Calculated properties

r2SCAN run on hexagonal YNi₃Si₂ (space group P6/mmm), in the unit cell of YRh₃Si₂ finished: magnetic moment = 0.00 Bohr magnetons per atom
PBEsol run on monoclinic InBiSe₂ (space group Cm) finished: energy relative to the R3m ordering with 40% unlike pairs = -23.18 meV per atom
AM05 run on cubic Ti₇AlN₂ (space group Fm-3m) finished: heat of formation = -0.91 eV atom⁻¹
PBEsol run on Mn3Cd11 (space group C2/m) finished: magnetic moment = 0.77 Bohr magnetons per atom
PBEsol run on orthorhombic LiAgGa₂Sn₂Se₈ (space group Imm2) (remark: doubtful: the gap is so narrow that the bands may be crossed or inverted) finished: calculated direct band gap = 0.343 eV
LDA run on hexagonal K₂PbSnO₄ (space group P-6m2) finished: calculated Eg = 0.96 eV
r²SCAN+rVV10 run on trigonal W₂TiS₂Se₄ (space group P3m1) finished: density of states within about 0.2 eV of the Fermi energy = 0.277 states/eV per atom
PET-OMat-S (machine-learned potential) run on cubic ZrOsCoGa (space group F-43m) finished: longitudinal sound velocity vl (polycrystalline) = 4.952 km/s, transverse acoustic velocity vT in polycrystalline form = 2.486 km/s, Debye characteristic temperature from elastic data = 336.1 K
PBEsol run on rhombohedral Ge₃ZnS₃Se (space group R3m) finished: heat of formation = -0.31 eV atom⁻¹
r2SCAN run on VSn2 (space group Fddd) finished: heat of formation = -0.02 eV atom⁻¹
PBEsol run on TaNbSn4 (space group I422) finished: calculated Eg = 0.00 eV
LDA run on Ruddlesden-Popper dibarium stannate (space group I4/mmm), +2% axial strain in the [110] direction finished: E_onset (α = 10 μm⁻¹) = 3.892 eV, optical reflectance for 589 nm light = 14.49 %, index of refraction at 589 nm = 2.229, k (589 nm) = 0.000, index of refraction at 193 nm = 2.240, k (193 nm) = 1.049
HISS run on tetragonal ZrFeNi₆ (space group P4/mmm) finished: magnetic moment = 0.83 Bohr magnetons per atom
rigid-ion Morse (force field) run on MgO (space group Pm-3m) finished: volume per atom = 9.0 Å^3/atom [observed: MgO (Fm-3m): volume = 9.34 Å³/atom (diffraction)]
HSE06 run on cubic CrCo₃S₄ (space group P-43m), +2% biaxial strain parallel to (001) finished: calculated Eg = 0.00 eV
r2SCAN run on orthorhombic HgZnSeTe (space group Pmn2₁), +0.5% axial strain in the [100] direction finished: unit-cell edge length a = 4.320 Å, unit-cell parameter b = 8.751 Å, c-axis length = 6.055 Å, density = 6.855 g cm⁻³, average nearest-neighbor distance = 2.569 Å, shortest Hg–neighbor distance in the first coordination shell = 2.687 Å
r2SCAN run on La2ScTe (space group Cmme) finished: density = 5.504 g cm⁻³, average nearest-neighbor distance = 3.167 Å, unit-cell edge length a = 7.804 Å, unit-cell parameter b = 13.13 Å, c-axis length = 10.60 Å, avg. NN distance at the Sc site (6 neighbors) = 3.350 Å
SevenNet-0 (machine-learned potential) run on trigonal In₅BP₃Sb₃ (space group P3m1) (remark: without LO-TO splitting) finished: ω_max(Γ) = 512 cm⁻¹
PBEsol run on tetragonal La₂CuAu₃In₄ (space group P-4m2) finished: heat of formation = -0.52 eV atom⁻¹
HSE06+D3(BJ) run on trigonal VPt₃Se₄Te₄ (space group P3m1), magnetic ordering: ferromagnetic finished: calculated Eg = 0.00 eV
HSE06 run on hexagonal VCo₃ (space group P6₃/mmc), -1% biaxial strain parallel to (10-10) finished: volume per atom = 10.2 Å^3/atom [observed: unstrained VCo3 (P6/mmm): volume = 11.21 Å³/atom (diffraction)]
r2SCAN run on tetragonal BeCd₄Se₅ (space group I-4) finished: effective mass of electrons = 0.13 m_0
r2SCAN run on BaAg2HfSe4 (space group I222) (remark: without LO-TO splitting) finished: ω_max(Γ) = 233 cm⁻¹
PET-OMAD-S+D3(BJ) (machine-learned potential) run on Rb4Te3Se (space group Pm), +3% biaxial strain in the (001) plane finished: total energy per atom referenced to zero strain = 6.465 meV per atom, mean in-plane stress σ∥ (positive = tensile) = 0.912 GPa
PBEsol run on tetragonal tantalum monophosphide (space group I4₁md), +3% biaxial strain parallel to (100) finished: volume per atom = 16.0 Å^3/atom
PBEsol run on Ru2Ir9Co (space group P4/mmm), +1.2% biaxial strain in the (001) plane finished: density of states within about 0.4 eV of the Fermi energy = 1.028 states/eV per atom, spin polarisation of the electronic states near the Fermi level = -0.36 %, total energy per atom referenced to zero strain = 7.644 meV per atom, mean in-plane stress σ∥ (positive = tensile) = 7.532 GPa
rMS-RPBEl run on rhombohedral BeZn₄Se₂Te₃ (space group R3m) finished: calculated direct band gap = 1.008 eV
mBJ run on BeHg2SeTe2 (space group Imm2) finished: effective mass of electrons = 0.10 m_0
PBEsol run on orthorhombic YRuIr (space group Imma), ε_biax = -3.6% in the (001) plane, all other strains zero finished: calculated Eg = 0.00 eV
HSE06 run on trigonal LiYbAg₂Sb₂ (space group P-3m1) finished: density of states within about 0.2 eV of the Fermi energy = 0.325 states/eV per atom
N12 run on hexagonal ZrAgZn (space group P-62m) finished: calculated Eg = 0.00 eV
PBEsol run on SrCa3Mg4 (space group P4/mmm) finished: heat of formation = -0.08 eV atom⁻¹